DFT results

formula, symmetry, system, functional, remark, volume [Å³/atom], experiment
Cd2SeS, Pmc21, -, GGA-PBEsol, -, 26.5, -
tetragonal AgDyLa2, I4/mmm, -, PET-OMat-S (machine-learned potential), -, 30.8, -
monoclinic Ag2Se2Sr, C2/c, -, GGA-PBEsol, doubtful: it relaxed to a cell whose proportions differ from the given one's by over 8%, 24.1, -
MnPd5As, P4/mmm, -, GGA-PBEsol, not the ground state, 15.2, -
orthorhombic C2Cl4N3P, Cmcm, -, rev-vdW-DF2, -, 19.2, -
tetragonal Fe2PtRh5, I4/mmm, +3% isotropic strain within the (001) plane, PET-OMat-S (machine-learned potential), -, 14.2, -
orthorhombic O6Si2Sn, C222, "P2 configuration, 67% heteroatomic pairs", r²SCAN, -, 16.3, -
hexagonal CrN5Nb2Ta2, P-6m2, -, PET-OMat-S (machine-learned potential), -, 10.6, -
tetragonal H2I4KRb, I422, "I422 configuration, 33% heteroatomic pairs", r²SCAN, -, 36.5, -
Rh3Co4Ag, Pmm2, -, GGA-PBEsol, -, 12.5, -
tetragonal CaCl3Rb, P4/mbm, -, HSE, -, 30.8, -
rhombohedral B2Ba2MgO6, R-3m, -, GGA-PBEsol, -, 12.3, volume 12.38 Å³/atom (diffraction)